Computed values

Cs2Sr2PAs (P4mm, no. 99)
functional: PBEsol
elastic tensor component C13: 13.74 GPa
elastic tensor component C33: 34.96 GPa
elastic tensor component C44: 4.27 GPa
isotropic Poisson ratio (VRH): 0.309
polycrystalline longitudinal elastic wave velocity v_l: 2.825 km s⁻¹
speed of sound (shear waves, polycrystal): 1.485 km s⁻¹

HfTiZrSn (P4mm, no. 99), at the lattice parameters of HfTiNbSn
functional: r2SCAN+SOC
DOS within ~0.2 eV of E_F: 1.185 states/eV per atom
avg. Fermi velocity v_F: 2.628 10⁵ m/s

Ag2InGaSe4 (I-42m)
functional: r2SCAN+SOC
calculated VBM–CBM gap: 0.21 eV
lab value: AgGa0.5In0.5Se2 (alloy, I-42d): band gap = 1.4 eV (optical transmission edge)

RbK2LaBr6 (R3, no. 146)
functional: PBEsol
enthalpy of formation: -1.98 eV per atom